Computed values

Within PET-OMAD-S (machine-learned potential), orthorhombic Ga3AlZn4Ca2 (C222, No. 21) is found to have an atomic volume of 18.4 Å³ per atom.
Within DFT (LDA), orthorhombic SnTe (tin(II) telluride) (Pnma, No. 62) is found to have an atomic volume of 30.0 Å³ per atom. When SnTe (Fm-3m) is measured, the volume is 31.11 Å³/atom (diffraction).
Within DFT-HSE06, tetragonal FeRuSc2 (P4/mmm, No. 123) (remark: doubtful) is found to have an atomic volume of 17.2 Å³ per atom.
Within DFT-PBEsol, Au2PdCuIn2 (P-4m2) is found to have an atomic volume of 19.6 Å³ per atom.
Within DFT-PBEsol, TiTaSi (P4/nmm) is found to have an atomic volume of 16.2 Å³ per atom.
Within TM, zircon-type yttrium orthovanadate is found to have an atomic volume of 13.4 Å³ per atom. Experimentally, it has a volume of 13.28 Å³/atom (diffraction).
tetragonal ZrSiO4 (zirconium orthosilicate) (P4/nbm, No. 125) was studied in DFT-PBEsol, where its atomic volume equals 9.7 Å³ per atom. When ZrSiO4 (I41/amd) is measured, the volume is 10.94 Å³/atom (diffraction).
Within B3PW91, MgCd2ZnSSe3 (Pm) is found to have an atomic volume of 26.0 Å³ per atom.